DFT results

Q: What does PET-MAD-S 1.6 (machine-learned potential) give for NbAl2 [#225]?
A: The average volume per atom is 19.9 Å³/atom.

Q: What does SevenNet-0 (machine-learned potential) give for Lu3InS4 [#221]?
A: The average volume per atom is 20.5 Å³/atom.

Experimentally, TiO2 (P42/mnm) has a volume of 10.39 Å³/atom (diffraction).
Q: What does GGA-PBEsol give for rutile (TiO2)?
A: The average volume per atom is 10.4 Å³/atom.

Q: What does PET-OMat-S (machine-learned potential) give for RuNi2Ga [Fm-3m]?
A: The average volume per atom is 12.5 Å³/atom.

Task: estimate the GFN1-xTB (tight binding) result for ordered AlP0.6As0.4 [#160].
Answer: average volume per atom 21.5 Å³/atom

Task: estimate the GGA-PBE result for Pb3GeSn2 [#8].
Answer: average volume per atom 37.9 Å³/atom

Task: estimate the PET-OMat-S (machine-learned potential) result for ScNbC2 [#166] (-1% biaxial strain parallel to (11-20)).
Answer: average volume per atom 11.7 Å³/atom

Task: estimate the PET-OMat-S+D3(BJ) (machine-learned potential) result for InGaS2 [P-3m1].
Answer: average volume per atom 23.9 Å³/atom

Task: estimate the MACE-MPA-0 (machine-learned potential) result for ordered LiTa0.5Nb0.5O3 [#146] (ordered R3 structure with 54% unlike-atom pairs).
Answer: average volume per atom 12.6 Å³/atom

Task: estimate the PBE+U result for Ba4CoNbO8 [#65].
Answer: average volume per atom 16.2 Å³/atom

Q: What does r²SCAN give for Ta6CN2 [#149] (+0.8% biaxial strain parallel to (10-10))?
A: The average volume per atom is 13.6 Å³/atom.

Q: What does PBE+D3(BJ) give for HfVSe4 [#12]?
A: The average volume per atom is 21.7 Å³/atom.

Q: What does GGA-PBEsol give for PdNiAg2 [#47] (+1.6% biaxial strain parallel to (010))?
A: The average volume per atom is 14.7 Å³/atom.

Task: estimate the rev-vdW-DF2 result for ordered MoS0.5Te1.5 [#164] (-0.75% biaxial strain parallel to (0001)).
Answer: average volume per atom 23.0 Å³/atom

Task: estimate the GGA-PBE result for In3Cu5O4 [#12].
Answer: average volume per atom 17.3 Å³/atom

Q: What does PET-OMat-S+D3(BJ) (machine-learned potential) give for CaAl2Si2-type BaMg2As2?
A: The average volume per atom is 26.5 Å³/atom.

Task: estimate the LDA result for Ir2PtCoSi4 [#6].
Answer: average volume per atom 13.5 Å³/atom

Task: estimate the GGA-PBE result for Dy2Ni2P3 [Cmcm].
Answer: average volume per atom 16.0 Å³/atom

Q: What does PBE+U give for LuCu2InO4 [#164]?
A: The average volume per atom is 14.6 Å³/atom.

Task: estimate the PET-OMat-S (machine-learned potential) result for HfNbCN [#160].
Answer: average volume per atom 11.7 Å³/atom

Measurements on Pt (Fm-3m) find a volume of 15.08 Å³/atom (diffraction).
Task: estimate the MEAM (force field) result for hcp Pt.
Answer: average volume per atom 15.0 Å³/atom

Task: estimate the LDA result for Mg2CdWSe6 [Imm2].
Answer: average volume per atom 28.8 Å³/atom

In experiments on ZrOS (P213) at ambient pressure, the volume is 15.40 Å³/atom (diffraction).
Task: estimate the LDA result for ZrOS [#115] (under 10 GPa pressure).
Answer: average volume per atom 14.9 Å³/atom

Q: What does GGA-PBE give for Ti2W3 [#69]?
A: The average volume per atom is 16.2 Å³/atom.